Calculated properties

Crystal & Symmetry & System & Functional & Remark & Result & expt. \\
\hline
CdInGaGeN4 & #82 & ε_[100] = -3%, uniaxial & r²SCAN & - & harmonic average of the effective mass of holes over crystal directions 0.310 m_0; energy relative to the unstrained structure 4.947 meV/atom; applied uniaxial stress (σ > 0 for tension) -3.731 GPa & - \\
CuO & #225 & - & LDA+U & - & computed VBM–CBM gap 0.00 eV & - \\
CO2 & #136 & - & LDA & - & computed VBM–CBM gap 6.47 eV & - \\
B4PAsSb2 & #38 & pressurized to 1 GPa & HSE06 & - & average volume per atom 15.0 Å3/atom & - \\
KZn2BO3F2 & #155 & - & SevenNet-l3i5 (machine-learned potential) & - & average volume per atom 17.2 Å3/atom & - \\
Ca2LaIn9 & I4/mmm & I4/mmm order with 67% unlike pairs & MACE-MPA-0 (machine-learned potential) & - & bulk modulus B0 35 GPa & - \\
Y2Ni4AlSi3 & #115 & ε_biax = -1.6% in the (001) plane & BEEF-vdW & - & energy relative to the unstrained structure 4.331 meV/atom; direction-averaged in-plane stress σip (positive for tension) -2.739 GPa & - \\
IrCoAl2 & #123 & in the IrCoGa2 lattice & WC & - & computed VBM–CBM gap 0.00 eV & - \\
CsIrF6 & #166 & ε_[0001] = +1.5%, uniaxial & vdW-DF-C09 & doubtful: the average over energy may be far from the value at the Fermi level itself, and can even change the other way & D(E) averaged from about 0.2 eV below to about 0.2 eV above EF 0.967 states/eV per atom & - \\
wakefieldite (YVO4) & - & ε_biax = +1% in the (100) plane & SCAN & - & computed lowest direct band-gap energy E_dir 3.322 eV & unstrained YVO4 (I41/amd): optical gap = 3.7 eV (powder, 295 K, inflection point of the photoluminescence excitation edge) \\
LaTi2FeO6 & #146 & - & PET-OMat-S (machine-learned potential) & - & arithmetic mean of the Voigt and Reuss shear moduli 63.53 GPa; isotropic Young's modulus in the Voigt–Reuss–Hill (VRH) scheme 168.6 GPa; elastic tensor component C11 270.5 GPa; elastic tensor component C12 129.8 GPa; elastic tensor component C13 113.9 GPa; elastic tensor component C33 218.8 GPa & - \\
AgCr4MnSe8 & F-43m & - & r²SCAN & - & D(E) averaged from about 0.4 eV below to about 0.4 eV above EF 0.238 states/eV per atom; degree of spin polarisation around EF 75.68 %; highest spin magnetic moment among all atomic sites 4.114 μ_B & - \\